DFT results

Within PBE+D3(BJ), a neutral S vacancy (V(S)) (next to 3 W) in hexagonal WTaS4 (P-6m2, #187) (simulation box of 24 atoms) is found to have a mean density of states in a window of roughly ±0.4 eV centred on E_F of 0.386 states/eV per atom.
A (11-20) slab of trigonal GaInN2 (P3m1, #156) (film thickness 5.0 Å) was studied in HSE06@PBE, where its ionization energy equals 6.1 eV.
SnSiS4 (I-4) was studied in PET-OMAD-S (machine-learned potential), where its volume equals 25 Å^3/atom.
Within PET-OMAD-S (machine-learned potential), a 2D form of HfTeS (remark: doubtful: the cell and its end members may not have kept one structure) is found to have an alloy formation energy referenced to the corresponding HfS2 and HfTe2 sheets of 7.300 meV per atom.
Within GGA-PBE, Co4NiAl5 (P4/m) is found to have a lattice parameter a of 6.406 angstrom and a c of 2.856 angstrom.
orthorhombic Ni3Pt2Co3 (Pmmm, #47) was studied in EAM (force field), where its bulk modulus B equals 201 GPa.
Within GGA-PBE, a Si-on-C substitution (Si(C)) (site 2 of 2) in orthorhombic Ta3CN2 (Imm2, #44) (with 16.7% silicon) is found to have a mean density of states in a window of roughly ±0.4 eV centred on E_F of 0.409 states/eV per atom.
Experiment gives SiC (F-43m) a formation enthalpy of -65.3 kJ/mol (cubic, beta, 298.15 K). Within optB88-vdW, zinc-blende silicon carbide (remark: doubtful: it includes the strain energy of another functional's geometry) is found to have a formation enthalpy of -0.3 eV atom⁻¹.
A neutral Ge vacancy (V(Ge)) in monoclinic GeSi4 (C2, #5) (supercell of 30 atoms, under germanium-rich conditions) was studied in GGA-PBE (remark: doubtful: it includes the strain energy of another functional's geometry), where its E_f equals 3.4 eV.
Within PBE0@PBE, a 2D form of 1T-hafnium diselenide (P-3m1, #164) (layer number N = 1) is found to have an ionization energy of 6.3 eV.
Within DFT-LDA, a neutral S vacancy (V(S)) in a sheet of tungsten disulfide (simulation box of 36 atoms) is found to have a calculated widest band gap in the vicinity of the Fermi level of 1.366 eV and a calculated highest occupied to lowest unoccupied eigenvalue gap of 1.366 eV.
Experimentally, PbSr3O (Pm-3m) has a = 5.151 Å (cubic antiperovskite). cubic antiperovskite PbSr3O was studied in GGA-PBE, where its lattice parameter a equals 5.211 angstrom, its crystallographic density D_x equals 5.705 g/cm3, its average nearest-neighbour interatomic distance equals 2.821 angstrom and its average distance from Pb to its 12 nearest neighbors equals 3.685 angstrom.
A (010) slab of orthorhombic Ti2N2O (Cmc21, #36) (film thickness 9.0 Å) was studied in WC, where its E_vac − E_CBM equals 2.3 eV.
Within GGA-PBE, a (110) slab of tetragonal Al2Ru (I4/mmm, #139) (film thickness 4.4 Å) (remark: doubtful: it includes the strain energy of another functional's geometry) is found to have a surface energy σ of 1.8 J/m².
When NbSi2 (P6222) is measured, the volume is 14.60 Å³/atom (diffraction). Within GGA-PBEsol, C40 NbSi2 (P6222) is found to have a volume of 14 Å^3/atom.
As measured, PdFe3 (Pm-3m) has a volume of 13.91 Å³/atom (diffraction). L12 PdFe3 was studied in GGA-PBE, where its volume equals 13 Å^3/atom.
A (10-10) slab of rhombohedral AgAu (R-3m, #166) (film thickness 5.9 Å) was studied in WC (remark: doubtful: it includes the strain energy of another functional's geometry), where its surface energy σ equals 1.2 J/m².
Within r²SCAN, an Y-on-Zr substitution (Y(Zr)) (site 2 of 2) in orthorhombic Zr3HfO8 (Amm2, #38) (1 out of 6) is found to have a ΔE_sub of 2.4 eV.
A film, in (101) orientation, of Cu2BaAs2 (film thickness ~8 Å, plane indexed on the ordered lattice) was studied in r²SCAN, where its mean density of states in a window of roughly ±0.2 eV centred on E_F equals 0.432 states/eV per atom.
triclinic In12P6As3Bi2Sb (P1, #1) was studied in GGA-PBEsol, where its formation enthalpy equals -0.1 eV atom⁻¹.
Within GGA-PBE, tetragonal CdZnO2 (P4/mmm, #123) is found to have a volume of 12 Å^3/atom.
Within r²SCAN, a Sn-on-As substitution (Sn(As)) (site 3 of 3) in orthorhombic Ga2AsSb (Pmm2, #25) (with 16.7% tin) is found to have a lattice parameter a of 4.190 angstrom, a b-axis length of 4.189 angstrom, a c of 17.92 angstrom, a mean dopant–neighbour distance over the 4 closest atoms of 2.610 angstrom and a volume change per atom of 1.949 %.
Within GGA-PBEsol, monoclinic scandium niobate (Pc, #7) is found to have a directionally averaged hole effective mass (harmonic mean) of 3.485 m_e.
Within GGA-PBE, a 2D form of monoclinic Mo2WS3Se3 (Cm, #8) (2 layers thick) is found to have an electron band mass of 0.47 m_e.
A Pb-on-Ag substitution (Pb(Ag)) (site 3 of 3) in trigonal Al3CuAg (P3m1, #156) (1 out of 9) was studied in RPBE, where its mean density of states in a window of roughly ±0.4 eV centred on E_F equals 0.275 states/eV per atom.
Within LDA (VWN), the (111) surface of Co3Fe (Pm-3m) (4.0 Å film) (remark: doubtful: it includes the strain energy of another functional's geometry) is found to have a surface energy σ of 2.7 J/m².
In experiments on CdSe (P63mc), the volume is 28.05 Å³/atom (diffraction). zinc-blende CdSe (F-43m) was studied in SevenNet-0 (machine-learned potential), where its volume equals 30 Å^3/atom.
Within r²SCAN, an Au-on-Pt substitution (Au(Pt)) in triclinic PtIr7 (P-1, #2) (1 out of 4) is found to have a mean density of states in a window of roughly ±0.4 eV centred on E_F of 0.994 states/eV per atom.
Within r²SCAN, the (010) surface of PtNiGeSi (P21/m) (3.5 Å film) is found to have an average nearest-neighbour interatomic distance of 2.272 angstrom, a height difference between the highest and lowest nuclei in the film of 3.151 angstrom and a minimum nearest-neighbour distance of 2.193 angstrom.
trigonal W2SSe2Te (P3m1, #156) was studied in r²SCAN+D3(BJ), where its calculated widest band gap in the vicinity of the Fermi level equals 0.732 eV and its calculated highest occupied to lowest unoccupied eigenvalue gap equals 0.732 eV.
Within GGA-PBEsol, a (10-10) slab of trigonal TiHfN2 (P-3m1, #164) (film thickness 10.5 Å) is found to have a work function φ of 4.1 eV.
monoclinic VSbO5 (Pm, #6) was studied in DFT-LDA, where its lattice parameter a equals 3.774 angstrom, its b-axis length equals 3.664 angstrom, its c equals 6.549 angstrom, its crystallographic density D_x equals 4.840 g/cm3, its average nearest-neighbour interatomic distance equals 1.830 angstrom and its average distance from V to its 6 nearest neighbors equals 1.896 angstrom.